First-principles data

Q: What does SevenNet-l3i5 (machine-learned potential) give for Ni2PbF6 [P-31m]?
A: The shear modulus (Hill average) is 25.77 GPa, the Young's modulus (Hill average) is 69.41 GPa, the elastic constant C11 is 116.2 GPa, the elastic constant C12 is 63.83 GPa, the elastic constant C13 is 58.85 GPa and the elastic constant C33 is 90.44 GPa.

Task: estimate the DFT (r2SCAN) result for YbNi2O4 [C2/m].
Answer: mean distance from the Ni site to its 5 nearest neighbours 1.906 Å

Task: estimate the DFT (LDA) result for Ga2CuNiZn4 [P4/mmm] (remark: doubtful: it includes the strain energy of another functional's geometry).
Answer: energy of formation -0.02 eV/atom

Task: estimate the DFT (PBEsol) result for MgB2GeN4 [I-42m].
Answer: hole mass (harmonic mean over directions) 0.675 m_e

As measured, FeCo2Si (Fm-3m) has a net moment of 1.49 μB/atom (at 5 K, by SQUID magnetometry, on a polycrystal).
Q: What does DFT (r2SCAN) give for full-Heusler FeCo2Si (+3% strain along [111], no Poisson relaxation)?
A: The net moment is 1.50 μB/atom.

Task: estimate the hybrid DFT (HSE06) result for Sr2Bi2O7 [C2/m].
Answer: volume 19.4 Å³/atom

Task: estimate the DFT (r2SCAN) result for GaCdCuIr [I-4m2].
Answer: mean distance to the nearest neighbour 2.745 Å, lattice constant a 3.971 Å, lattice constant c 7.584 Å and mean distance from the Cd site to its 12 nearest neighbours 2.766 Å

Q: What does DFT (r2SCAN) give for Ni2Pd6Ta [C2/m]?
A: The energy of formation is -0.21 eV/atom.